First-principles data

With PBEsol, we obtain for rhombohedral Y2ZnFe3 [R-3m] an atomic volume of 16 Å³/atom.

Calculations on tetragonal Fe8Co2SnSi [I4/mmm] with PET-OMat-S (machine-learned potential) yield a single-crystal elastic constant C44 of 93.81 GPa, a Hill-averaged Poisson ratio of 0.292, a longitudinal sound speed in the polycrystalline material of 5.558 km/s, a shear sound speed (polycrystalline) of 3.014 km/s and a Debye temperature (elastic) of 437.0 K.

Experimentally, unstrained Mg3BN3 (P63/mmc) has a volume of 12.46 Å³/atom (diffraction). Calculations on Mg3BN3 [P4/mmm] (+3% biaxial strain in the (001) plane) with PBEsol yield an atomic volume of 11 Å³/atom.

With LDA, we obtain for tetragonal Ga2GeTe [I-42d] (remark: without LO-TO splitting) a highest phonon wavenumber at q = 0 (without LO–TO splitting) of 293 cm^-1.

Experiment gives MgWO4 (P2/c) a formation enthalpy of -1515.9 kJ/mol (298.15 K, emf). Calculations on tetragonal magnesium tungstate [I4_1/a] with LDA yield a heat of formation of -2.7 eV/atom.

Calculations on Ca3PbTe2Br4 [Pm] with LDA yield an electron effective mass m* of 0.43 mₑ.

With PBEsol, we obtain for tetragonal V2Ru3 [I4/mmm] an electronic density of states near the Fermi level (within about 0.2 eV) of 0.894 states/eV per atom, a shear modulus (VRH average) of 103.4 GPa, an E_VRH of 274.7 GPa, a single-crystal elastic constant C11 of 399.5 GPa, a single-crystal elastic constant C12 of 201.1 GPa and a single-crystal elastic constant C13 of 204.4 GPa.

Calculations on orthorhombic PdIn [Pnma] with HSE06 (remark: without LO-TO splitting) yield a highest phonon wavenumber at q = 0 (without LO–TO splitting) of 184 cm^-1.

Calculations on monoclinic Zn4SeS2Te [Cm] with DD-RSH-CAM yield a theoretical E_g of 2.1 eV.

With LDA (VWN), we obtain for orthorhombic Lu2RuP [Amm2] a theoretical E_g of 0.0 eV.

Calculations on rhombohedral cadmium cyanamide [R-3m] with vdW-DF3-opt1 yield a heat of formation of 0.0 eV/atom.

Calculations on monoclinic Ga2PbTe4 [C2/m] with TM yield an electronic density of states near the Fermi level (within about 0.2 eV) of 0.189 states/eV per atom.

When CuInSe2 (I-42d) is measured, the highest zone-centre phonon is 212 cm⁻¹ (unpolarised far-infrared reflectivity). With r2SCAN, we obtain for trigonal copper indium diselenide [P3m1] (remark: without LO-TO splitting) a highest phonon wavenumber at q = 0 (without LO–TO splitting) of 231 cm^-1.

Calculations on BaPdGa [P4/nmm] with MACE-MPA-0 (machine-learned potential) yield an atomic volume of 29 Å³/atom.

In experiments on unstrained AlSb (F-43m), the highest zone-centre phonon is 319 cm⁻¹ (infrared reststrahlen reflectivity). With HSE06, we obtain for hexagonal aluminum antimonide [P6_3/mmc] (+2% isotropic strain within the (0001) plane) (remark: without LO-TO splitting) a highest phonon wavenumber at q = 0 (without LO–TO splitting) of 317 cm^-1.

In experiments on In0.5Ga0.5N (alloy, wurtzite, P63mc), the band gap is 1.75 eV (film, 295 K, optical absorption). Calculations on rhombohedral InGaN2 [R3m] (+2% isotropic strain within the (0001) plane) with r²SCAN0 yield a theoretical min. direct gap of 2.082 eV.